Simulation summary

- lautite (CuAsS) (Pnma), (001) surface, 5.5 Å film: r²SCAN work function φ 4.84 eV
- ditantalum carbide (Ta₂C), thin film exposing the (101̄0) face, about 8 Å thick, with titanium in place of the outermost tantalum: PBEsol work function φ 3.26 eV
- VSi (Amm2), (010) surface, 10.5 Å film: revPBE work function φ 3.96 eV
- Ru2Rh (C2/c), (001) surface, 6.4 Å film: PBEsol work function φ 5.20 eV
- Lu (P63/mmc), (0001) surface, 10.7 Å film: PBE work function φ 2.74 eV [experimental value: Lu (P63/mmc): work function 3.14 eV (thermionic)]
- B20 nickel monosilicide (0 0 1), 6.8 Å thick film: vdW-DF-cx work function φ 4.62 eV [experimental value: NiSi (Pnma): work function 4.82 eV]
- orthorhombic PdSn (0 1 0), 3.9 Å thick film: PBEsol work function φ 4.60 eV
- GeCSi6 (Cm), (010) surface, 5.5 Å film: LDA (remark: doubtful: the cells may differ in a second way, such as a distortion that only some of them made, so their differences needn't come from the stated change) work function φ 5.00 eV
- nickel (Ni), thin film exposing the (110) face, ~7 Å thick: PBE work function φ 4.47 eV
- CaPd2Si2 (I4/mmm), (100) surface, 4.2 Å film: PBEsol work function φ 4.10 eV
- CoAgAl₂ (1 1 0) (P4/mmm), 8.1 Å thick film: PBE work function φ 4.70 eV
- Ta2Nb3CN4 (I4/mmm), (110) surface, 6.6 Å film: PBE work function φ 2.83 eV
- delafossite PdCoO₂ (112̄0), 8.4 Å thick film: PBE work function φ 4.46 eV [experimental value: PdCoO2 (R-3m): work function 7.8 eV (single crystal, (0001) face, scanning tunnelling microscopy)]
- IrGa₃ (1 0 0) (P4₂/mnm), 16.2 Å thick film: PBEsol work function φ 4.79 eV
- YPtZn (I4mm), (110) surface, 5.0 Å film: revPBE work function φ 2.44 eV
- GeSSe, I dopant on a Se site (ISe) in a sheet, 1 of 12 replaced: revPBE+D3 (remark: doubtful) work function φ 5.58 eV